Nb5Hf (Cmmm), with the lattice vectors of TaNb5
functional: hybrid DFT (HSE06)
density of states within about 0.2 eV of the Fermi level: 1.179 states/eV per atom

Sn3Fe3Ru3TiHf2 (Imm2)
functional: SevenNet-0 (machine-learned potential)
lowest optical phonon at the zone centre (negative if imaginary): 36.81 cm⁻¹

LaFeAl4Ge2 (R-3m)
functional: PBEsol+DMFT
largest lasting moment of a d shell in the paramagnet: 0.913 μB
largest instantaneous moment of a d shell: 1.792 μB
mass enhancement of the quasiparticles: 1.959

BaCa3CdTe5 (Cm)
functional: DFT (r2SCAN)
lowest optical phonon at the zone centre (negative if imaginary): 33.12 cm⁻¹

ZnSc3S (Pm-3m)
functional: DFT (r2SCAN)
density: 3.547 g/cm³
mean distance to the nearest neighbour: 2.584 Å
lattice constant a: 4.773 Å
mean distance from the S site to its 6 nearest neighbours: 2.387 Å

ordered Ga1.5Al0.5NAs (Cm), with the lattice vectors of Ga3AlN2P2
functional: PET-OMAD-S (machine-learned potential)
remark: without LO-TO splitting
highest zone-center phonon frequency: 582 cm⁻¹

Sn (Cmcm)
functional: hybrid DFT (HSE06)
calculated band gap: 0.35 eV
observed: Sn (Fd-3m): band gap 0 eV (at an unstated temperature)

PtNb2 (I4/mcm), biaxial ε∥ = +1.6%, (001) plane
functional: DFT (PBEsol)
volume: 17.7 Å³ per atom

AuAg2MgBa (Imm2)
functional: hybrid DFT (HSE06)
density of states within about 0.2 eV of the Fermi level: 0.374 states/eV per atom

CaSiTeO6 (P-6c2), +1.5% uniaxial strain along [0001]
functional: AM05
volume: 12.2 Å³ per atom

Hg4SSeTe2 (P-42m)
functional: Stillinger-Weber (force field)
bulk modulus: 49 GPa

SnPb3S3Se (R3m)
functional: DFT (r2SCAN)
formation energy: -0.61 eV per atom